First-principles data

At the r2SCAN+SOC level, CuPt2W (space group P4/mmm) (-1.5% (100) biaxial strain) shows a volume of 14.1 Å³ per atom.
According to HSE06, GaFe (space group Pm-3m) (remark: doubtful: the run may have ended in a false, metastable or unconverged electronic or spin state) has a volume of 13.8 Å³ per atom. In the lab, GaFe (R-3m) shows a volume of 13.33 Å³/atom (diffraction).
At the r2SCAN level, CuCsFr2F6 (space group Fm-3m) shows a volume of 20.9 Å³ per atom.
At the r2SCAN level, SnIr (space group Cmcm) shows a volume of 19.4 Å³ per atom. As measured, SnIr (P63/mmc) has a volume of 19.05 Å³/atom (diffraction).
According to HSE06, Bi3Al3CdZn2Te3 (space group Cm) has a volume of 31.5 Å³ per atom.
According to r2SCAN, CoGa2Se4 (space group I-42m) (+0.75% biaxial strain in the (001) plane) has a volume of 24.0 Å³ per atom.
According to PBEsol, Cs2S (space group Fm-3m) has a volume of 43.0 Å³ per atom. In experiments on Cs2S (Pnma), the volume is 39.93 Å³/atom (diffraction).
At the AM05 level, HfTiMoPt (space group I4/mmm) shows a volume of 16.4 Å³ per atom.
According to PBEsol, PbHgCu2S4 (space group I-42m) (P = 4 GPa) has a volume of 20.5 Å³ per atom.
According to PBEsol+U, Ir2ZrHfAs2 (space group P-4m2) has a volume of 18.7 Å³ per atom.
According to MACE-MPA-0 (machine-learned potential), Zr2Fe (space group I4/mcm) has a volume of 18.5 Å³ per atom. As measured, Zr2Fe (I4/mcm) has a volume of 19.01 Å³/atom (diffraction).
According to B3LYP, In3GaAlN5 (space group R3m) (-1.5% biaxial strain in the (10-10) plane) has a volume of 13.7 Å³ per atom.
According to BEEF-vdW, CaZn2GaAl (space group C2) has a volume of 19.8 Å³ per atom.
At the PET-OMAD-S (machine-learned potential) level, In2GaSb3 (space group I-4m2) shows a volume of 32.5 Å³ per atom.
At the PET-OMAD-S (machine-learned potential) level, ordered GaAs0.8Sb0.2 (space group R3m) (P = 1.5 GPa) shows a volume of 23.3 Å³ per atom.
According to r2SCAN, PbTi2 (space group P6_3/mmc) has a volume of 19.0 Å³ per atom.
According to r2SCAN, TiPbO3 (space group P2_1/m) has a volume of 15.3 Å³ per atom. Experimentally, TiPbO3 (P4mm) has a volume of 12.62 Å³/atom (298 K, diffraction).
At the SevenNet-l3i5 (machine-learned potential) level, In2Ga2PSb3 (space group Cm) (at 4.5 GPa) shows a volume of 27.8 Å³ per atom.
According to PET-OMat-S (machine-learned potential), CoIrAg (space group I4mm) has a volume of 14.4 Å³ per atom.
According to HSE06, GaZn2Ti3 (space group P4/mmm) (-0.75% (001) biaxial strain) has a volume of 15.3 Å³ per atom.
According to SCAN, TlNaTe2 (space group P-6m2) has a volume of 35.4 Å³ per atom.
At the HSE06 level, NiAs-type ScTe (-1% (11-20) biaxial strain) shows a volume of 25.1 Å³ per atom.
At the r2SCAN level, Al2InN3 (space group P3m1) (-3% uniaxial strain parallel to [0001]) shows a volume of 11.9 Å³ per atom.
At the PBEsol level, HfIrAg2 (space group P4/mmm) shows a volume of 16.8 Å³ per atom.
According to SOGGA, Nb3C2 (space group P4/mbm) has a volume of 11.7 Å³ per atom.
According to PBEsol, Al3BSbAs3 (space group Amm2) has a volume of 21.7 Å³ per atom.
At the TM level, BaIr2Sb2 (space group I4/mmm) shows a volume of 24.1 Å³ per atom.
According to LDA, 1T-TaSe2 (space group P-3m1) (-2% uniaxial strain along [1-100]) has a volume of 20.1 Å³ per atom. When unstrained TaSe2 (P63/mmc) is measured, the volume is 21.75 Å³/atom (diffraction).
According to r2SCAN, BeZnGe2Sb4 (space group I-4) has a volume of 26.9 Å³ per atom.
At the PBEsol level, TlCs3F4 (space group R3m) (+2% (0001) biaxial strain) shows a volume of 26.1 Å³ per atom.
According to PET-OMat-S (machine-learned potential), Cd2BeTe3 (space group P3m1) has a volume of 31.6 Å³ per atom.
According to r2SCAN, Al2Ti5 (space group C2/m) has a volume of 16.6 Å³ per atom.